{"formula": "Hg7S5Se2", "sg": "R3m, rhombohedral", "xc": "HISS", "theoretical band gap [eV]": 0.29}
{"formula": "Pb2Nb2O7", "sg": "C2/m, monoclinic", "case": "on the lattice of Sn2Nb2O7", "xc": "LAK", "theoretical band gap [eV]": 2.91}
{"formula": "NaBaAgGeSe4", "sg": "I-4, tetragonal", "xc": "HISS", "theoretical band gap [eV]": 2.38}
{"formula": "NaZnSH", "sg": "R-3m, rhombohedral", "xc": "HSE06 hybrid DFT", "theoretical band gap [eV]": 3.99}
{"formula": "K2CuAuO4", "sg": "Amm2, orthorhombic", "xc": "HSE06 hybrid DFT", "theoretical band gap [eV]": 2.35}
{"formula": "RbMg4PAs2", "sg": "P4/mmm, tetragonal", "case": "on the lattice of CsMg4PAs2", "xc": "mBJ", "theoretical band gap [eV]": 2.10}
{"formula": "ordered Ge0.625Si0.375", "sg": "R3m, rhombohedral", "case": "+2.4% uniaxial strain along [11-20]", "xc": "TPSS", "theoretical band gap [eV]": 0.32}
{"formula": "Cs6Te2SeS", "sg": "P3", "case": "on the lattice of Fr6Te2SeS", "xc": "HSE06 hybrid DFT", "theoretical band gap [eV]": 2.53}
{"formula": "Mn4Pd3Cu", "sg": "P4/mmm, tetragonal", "xc": "HSE06 hybrid DFT", "remark": "not the ground state", "theoretical band gap [eV]": 0.00}
{"formula": "MgSe", "sg": "P42/mnm", "case": "+2.25% shear strain between [001] and [110]", "measured": "unstrained MgSe (zincblende, F-43m): band gap 4.0 eV", "xc": "DD-r2SCANH", "theoretical band gap [eV]": 4.48}
{"formula": "Ag2InGaSe4", "sg": "I-4", "case": "on the lattice of Ag2InGaS4", "measured": "unstrained AgGa0.5In0.5Se2 (alloy, I-42d): band gap 1.4 eV (optical transmission edge)", "xc": "optB86b-vdW", "theoretical band gap [eV]": 0.40}
{"formula": "Zr3GeO8", "sg": "I-42m", "case": "+2.25% shear strain between [001] and [110]", "xc": "AM05", "theoretical band gap [eV]": 4.05}
{"formula": "Rh2CuAl9", "sg": "P-3m1, trigonal", "xc": "HSE12s", "theoretical band gap [eV]": 0.00}
{"formula": "Mg3Hg5S5Te3", "sg": "P3m1", "xc": "HSE06 hybrid DFT", "theoretical band gap [eV]": 0.00}
{"formula": "InAl7N5AsP2", "sg": "Pm, monoclinic", "xc": "AM05", "theoretical band gap [eV]": 0.00}
{"formula": "Sr2As2O2Se3", "sg": "C2/m", "xc": "HSE06 hybrid DFT", "theoretical band gap [eV]": 1.39}
{"formula": "Al2B2P3Sb", "sg": "R3m, rhombohedral", "xc": "HISS", "theoretical band gap [eV]": 1.47}
{"formula": "Hf3CO2", "sg": "Immm", "case": "-1% biaxial strain in the (001) plane", "xc": "HISS+SOC", "theoretical band gap [eV]": 0.00}
{"formula": "CaAg2As2", "sg": "I4/mmm, tetragonal", "xc": "HSE06 hybrid DFT", "theoretical band gap [eV]": 0.00}
{"formula": "BaPbO3", "sg": "R-3", "xc": "HSE06 hybrid DFT", "theoretical band gap [eV]": 2.72}
{"formula": "ZrVLi", "sg": "P4/nmm, tetragonal", "case": "at 2.5 GPa", "xc": "HSE06 hybrid DFT", "theoretical band gap [eV]": 0.00}
{"formula": "AuNiTe2", "sg": "R-3m", "xc": "HSE06 hybrid DFT", "theoretical band gap [eV]": 0.00}
{"formula": "InGa6P4Sb3", "sg": "Cm", "xc": "DD-r2SCANH", "theoretical band gap [eV]": 0.72}
{"formula": "LaW2Ge2C", "sg": "P4/mmm, tetragonal", "xc": "MS1", "theoretical band gap [eV]": 0.00}